We ran PBE+D3(BJ) on 1T-HfSe2 [P-3m1] and found that its volume is 24.2 Å³/atom.
We ran DFT (LDA) on O₆Pb₂SnZr [No. 123] and found that its volume is 13.5 Å³/atom.
When CaLa₂O₆Ti [No. 14] is calculated with MACE-MPA-0 (machine-learned potential), the volume is 13.8 Å³/atom.
When bcc Fe is calculated with DFT-PBE, the volume is 11.5 Å³/atom. Experimentally, it has a volume of 11.64 Å³/atom (10 K, diffraction).
We ran DFT-PBEsol on GaIn₃N₄ [No. 156] (+0.5% (0001) biaxial strain) and found that its volume is 14.6 Å³/atom.
When Mo₆NbTa [No. 123] is calculated with PET-OMat-S (machine-learned potential), the volume is 16.7 Å³/atom.
We ran DFT (LDA) on Cs₂F₆Th [No. 189] and found that its volume is 17.9 Å³/atom.
When MgSnSeTe [P4/mmm] is calculated with PET-OMat-S (machine-learned potential), the volume is 27.4 Å³/atom.
When fluorite-type GeO₂ is calculated with DFT-PBE, the volume is 9.3 Å³/atom. When GeO2 (P42/mnm) is measured, the volume is 9.26 Å³/atom (diffraction).
When CHfSiW [No. 160] is calculated with DFT-PBE, the volume is 14.4 Å³/atom.
We ran DFT-PBEsol on Ga3AlAs4 [P3m1] (+3.6% uniaxial strain along [0001]) and found that its volume is 23.5 Å³/atom.
When normal spinel Mg2SnO4 [Fd-3m] is calculated with PBE+U, the volume is 11.9 Å³/atom.
When GaN₈Y₇ [No. 187] is calculated with DFT-PBEsol, the volume is 16.2 Å³/atom.
We ran DFT (LDA) on Ca₂O₆SbV [No. 87] and found that its volume is 11.5 Å³/atom.
When CrH₆Rb₃ [No. 139] is calculated with LDA+U, the volume is 15.8 Å³/atom.
When CdO₄SnZn [No. 74] is calculated with DFT-PBEsol, the volume is 12.8 Å³/atom.